* cubic FeHf3 [Pm-3n]: PBEsol+SOC (remark: not the ground state) total magnetic moment per atom 0.29 Bohr magnetons per atom
* tetragonal CrHf4CN4 [I4mm]: MS0 total magnetic moment per atom 0.27 Bohr magnetons per atom
* double perovskite RuLuBa2O6: DFT-LDA total magnetic moment per atom 0.28 Bohr magnetons per atom
* cubic Rh2CrS4 [Fd-3m]: MS2 total magnetic moment per atom 0.00 Bohr magnetons per atom
* Hf4Fe3Co [P4/mmm]: vdW-DF-cx total magnetic moment per atom 0.06 Bohr magnetons per atom
* monoclinic Mn2Na3AsO6 [C2/m]: GGA-PBEsol total magnetic moment per atom 0.00 Bohr magnetons per atom
* Co2NiGa [P4/mmm], on the lattice of Pt2NiGa: WC total magnetic moment per atom 0.79 Bohr magnetons per atom
* monoclinic MnWO4 (manganese tungstate) [P2/c]: HSEsol total magnetic moment per atom 0.83 Bohr magnetons per atom
* tetragonal ZnCu2Mn [P4/mmm], -0.5% biaxial strain in the (001) plane: GGA-PBEsol total magnetic moment per atom 0.00 Bohr magnetons per atom
* tetragonal Ni3Pt2Mo3Mn2 [P4/mmm]: GGA-PBEsol (remark: doubtful: a reported test of magnetic order or of stability may not show what is said of it) total magnetic moment per atom 0.76 Bohr magnetons per atom
* Mo2Ir3Co3 [Pm], +0.5% uniaxial strain along [100]: GGA-PBEsol total magnetic moment per atom 0.13 Bohr magnetons per atom
* cubic InNi3 [Pm-3m], +3% shear strain between [001] and [110]: r²SCAN total magnetic moment per atom 0.23 Bohr magnetons per atom
* rhombohedral MnK2GeF6 [R-3], +1% biaxial strain in the (0001) plane: WC total magnetic moment per atom 0.50 Bohr magnetons per atom
* trigonal Ni3PtCo2 [P3m1]: r²SCAN total magnetic moment per atom 1.03 Bohr magnetons per atom
* cubic Mn23C6 [Fm-3m], at 3 GPa: r²SCAN (remark: doubtful) total magnetic moment per atom 0.85 Bohr magnetons per atom
* hexagonal Ni5Pr [P6/mmm], +2.4% biaxial strain in the (0001) plane, other dimensions held: GGA-PBEsol (remark: doubtful) total magnetic moment per atom 0.05 Bohr magnetons per atom
* V2SnO6 [P-31m], spins alternating (0001) planes: r²SCAN total magnetic moment per atom 0.00 Bohr magnetons per atom
* Mn4NiGa5 [P4/mmm], on the lattice of Mn4NiAl5: r²SCAN total magnetic moment per atom 1.13 Bohr magnetons per atom
* triclinic CuV2O6 (copper metavanadate) [P-1], -1% uniaxial strain along [001]: HISS total magnetic moment per atom 0.11 Bohr magnetons per atom
* cubic BaVS3 (barium vanadium sulfide) [Pm-3m]: GGA-PBEsol total magnetic moment per atom 0.07 Bohr magnetons per atom
* trigonal CrRbS2O8 [P-3], on the lattice of KCrS2O8: OFR2 total magnetic moment per atom 0.25 Bohr magnetons per atom [measured: unstrained CrRbS2O8 (P-3): saturation moment per atom 0.25 μB (powder, 1.8 K, magnetisation against field)]
* hexagonal PuNaCO5 [P63/mmc], +3.6% biaxial strain in the (11-20) plane: HSE total magnetic moment per atom 0.38 Bohr magnetons per atom
* orthorhombic Ni4CoFe2 [Imm2]: r²SCAN total magnetic moment per atom 1.49 Bohr magnetons per atom
* BaSmPt4 [F-43m]: optPBE-vdW total magnetic moment per atom 0.98 Bohr magnetons per atom